crystal & space group & case & observed & theory & remark & result \\
\hline
monoclinic Zn3Bi2S2Cl8 & C2/m & - & - & PBE+D3 & - & theoretical smallest direct gap 2.806 eV \\
Sc2InGaO6 & R3 & -1.5% biaxial strain in the (10-10) plane & - & PBE & doubtful & hole mass (harmonic mean over directions) 1.981 m_e \\
MoO2Se & P4/mmm & - & - & PET-OMat-S (machine-learned potential) & - & volume 18.3 Å³/atom \\
trigonal Sc2Ge2S5 & P-3m1 & - & - & revPBE & - & mean electron effective mass 0.39 m_e \\
trigonal PbSnMoO6 & P312 & - & - & PBEsol & - & mean electron effective mass 0.51 m_e \\
AuBiBr4 & Cmmm & - & - & PBE+D3(BJ) & - & density 6.149 g/cm³; mean distance to the nearest neighbour 2.810 Å; lattice constant a 9.312 Å; lattice constant b 10.20 Å; lattice constant c 4.128 Å; mean distance from the Br site to its first shell of neighbours 2.827 Å \\
InGaSe2 & - & sheet, +4.8% biaxial strain in its plane & - & PET-OMat-S (machine-learned potential) & without LO-TO splitting & highest zone-center phonon frequency 232 cm-1 \\
Ca3AsNbO7 & I4mm & - & - & PBE+D3(BJ) & - & volume 13.5 Å³/atom \\
hexagonal CoPd & P-6m2 & - & - & MEAM (force field) & - & volume 13.2 Å³/atom \\
tetragonal Sn3Si & P-4m2 & +0.8% uniaxial strain along [110] & - & MS2 & - & energy relative to the unstrained cell 0.349 meV/atom; uniaxial stress, positive in tension 0.453 GPa \\
orthorhombic NaY2CuS4 & Cmcm & - & - & PBEsol & doubtful & mean electronic relative permittivity 6.954 \\
rhombohedral Cd2SeTe & R3m & - & - & RPBE & - & energy relative to the P3m1 structure -1.88 meV/atom \\
alpha-lithium aluminate & - & - & - & PBE & - & theoretical band gap 6.18 eV \\
monoclinic GeSiO4 & P21 & at 12 GPa & - & r2SCAN & - & hole mass (harmonic mean over directions) 1.605 m_e \\
orthorhombic ScPb2BiO6 & Amm2 & - & - & PBEsol & - & lowest optical phonon at the zone centre (negative if imaginary) -59.76 cm⁻¹ \\
tetragonal NaPb3 & P4/mmm & -2.25% biaxial strain in the (110) plane & - & r2SCAN & - & strain normal to the (110) plane 3.111 % \\
NbZr4N5 & Immm & - & - & PBEsol & - & volume 11.5 Å³/atom \\
rhombohedral magnesium silicon nitride & R3m & - & MgSiN2 (wurtzite-derived orthorhombic, Pna21): highest zone-centre phonon = 1026 cm⁻¹ (powder, Raman) & PBE & without LO-TO splitting & highest zone-center phonon frequency 1030 cm-1 \\
orthorhombic barium titanate & Amm2 & - & BaTiO3 (tetragonal, P4mm): band gap = 3.2 eV & PBE0 & - & theoretical band gap 4.25 eV \\
orthorhombic Ba2TiPbO6 & Amm2 & - & - & SevenNet-l3i5 (machine-learned potential) & - & lowest optical phonon at the zone centre (negative if imaginary) 72.28 cm⁻¹ \\
tetragonal AgCuAl & I4mm & at 16 GPa & - & PBE & - & density of states within about 0.2 eV of the Fermi level 0.210 states/eV per atom; mean Fermi velocity 10.97 10⁵ m/s \\
HgZn4S5 & R3m & +1% uniaxial strain along [1-100] & - & Stillinger-Weber (force field) & - & energy relative to the unstrained cell 0.458 meV/atom; uniaxial stress, positive in tension 0.726 GPa \\
tetragonal La3In4Ge & I4/mcm & +0.75% biaxial strain in the (110) plane & - & PBEsol & - & density of states within about 0.4 eV of the Fermi level 0.625 states/eV per atom; energy relative to the unstrained cell 0.550 meV/atom; mean in-plane stress, positive in tension 0.411 GPa \\
RbCsPtI6 & F-43m & - & - & PBEsol & - & Poisson's ratio (Hill average) 0.285; longitudinal speed of sound in a polycrystal 1.893 km/s; transverse speed of sound in a polycrystal 1.039 km/s; elastic Debye temperature 101.5 K \\